With r2SCAN meta-GGA, we obtain for monoclinic Cr₆C₃N (space group #12) a bulk modulus of 184 GPa.
Calculations on TmCoGa5 (space group P4/mmm) with r2SCAN meta-GGA yield a bulk modulus of 100 GPa.
With r2SCAN meta-GGA, we obtain for LiNbO2 (space group R3m) a bulk modulus of 162 GPa.
With r2SCAN meta-GGA, we obtain for orthorhombic PtRh₅V₂ (space group #38) a bulk modulus of 279 GPa.
With r2SCAN meta-GGA, we obtain for tetragonal Sc₂La₂Si₂C (space group #139) a bulk modulus of 75 GPa.
Calculations on orthorhombic Fe₂ScSiC (space group #63) with r2SCAN meta-GGA yield a bulk modulus of 154 GPa.
Calculations on triclinic CrMnBi₂O₆ (space group #1) with r2SCAN+U yield a bulk modulus of 116 GPa.
Calculations on tetragonal Ru₃TiZr₂ (space group #123) with r2SCAN meta-GGA yield a bulk modulus of 202 GPa.
Calculations on C6H2Cl3OTl (space group C2/c) with r2SCAN+rVV10 yield a bulk modulus of 15 GPa.
Calculations on BaSrAuSi3 (space group Fmmm) with r2SCAN meta-GGA yield a bulk modulus of 66 GPa.
With r2SCAN meta-GGA, we obtain for trigonal GaMgYGe₂ (space group #156) a bulk modulus of 69 GPa.
With r2SCAN+U, we obtain for orthorhombic CoCO₃ (space group #63) a bulk modulus of 119 GPa. In the lab, CoCO3 (calcite structure, R-3c) shows a bulk modulus of 125 GPa (powder, 300 K, high-pressure energy-dispersive XRD).
With r2SCAN meta-GGA, we obtain for monoclinic Ag₂PtBa₆ (space group #14) a bulk modulus of 14 GPa.
With r2SCAN+U, we obtain for sarcopside-type Co₃P₂O₈ (space group #14) a bulk modulus of 104 GPa. When Co3P2O8 (P21/c) is measured, the bulk modulus is 75 GPa (farringtonite-type monoclinic, 300 K, high-pressure powder XRD).
Calculations on monoclinic SnY₆Te₃Se₂ (space group #12) with r2SCAN+rVV10 yield a bulk modulus of 69 GPa.
Calculations on monoclinic Zn₄Au₂Cu₅ (space group #12) with r2SCAN meta-GGA yield a bulk modulus of 140 GPa.
With r2SCAN meta-GGA, we obtain for monoclinic Cu₂Pd₄Zr₃ (space group #12) a bulk modulus of 153 GPa.
With r2SCAN meta-GGA, we obtain for tetragonal MoW₃ (space group #123) a bulk modulus of 309 GPa.
With r2SCAN+rVV10, we obtain for monoclinic Ge₂TeSe (space group #6) a bulk modulus of 38 GPa. Measurements on Ge2TeSe (alloy, R3m) find a bulk modulus of 43 GPa (synchrotron powder XRD in a diamond anvil cell).
With r2SCAN meta-GGA, we obtain for Mn2PdPt (space group I4/mmm) a bulk modulus of 162 GPa.
Calculations on tetragonal Al₅Co₂Hf (space group #139) with r2SCAN meta-GGA yield a bulk modulus of 137 GPa.
Calculations on monoclinic La₅CaS₆ (space group #12) with r2SCAN+rVV10 yield a bulk modulus of 83 GPa.
With r2SCAN meta-GGA, we obtain for hexagonal CuNi₄Y (space group #187) a bulk modulus of 157 GPa.
Calculations on monoclinic WTaTeSe₃ (space group #6) with r2SCAN+rVV10 yield a bulk modulus of 46 GPa.
With r2SCAN meta-GGA, we obtain for tetragonal In₄Pt₃RhSr₂ (space group #115) a bulk modulus of 90 GPa.
Calculations on Y4GaN2S (space group P-6m2) with r2SCAN meta-GGA yield a bulk modulus of 109 GPa.
With r2SCAN meta-GGA, we obtain for tetragonal Ga₄ZnCu (space group #140) a bulk modulus of 82 GPa.
Calculations on rhombohedral Sr₆CdHfB₆O₁₈ (space group #148) with r2SCAN meta-GGA yield a bulk modulus of 79 GPa.
Calculations on LaMgRh2Si2 (space group P-3m1) with r2SCAN meta-GGA yield a bulk modulus of 115 GPa.
Calculations on Mg2TiNbN4 (space group P2/m) with r2SCAN meta-GGA yield a bulk modulus of 221 GPa.
With r2SCAN meta-GGA, we obtain for rhombohedral Sc₂C₃N₆ (space group #167) a bulk modulus of 88 GPa.
With r2SCAN meta-GGA, we obtain for orthorhombic Pd₆NiTi₂ (space group #69) a bulk modulus of 178 GPa.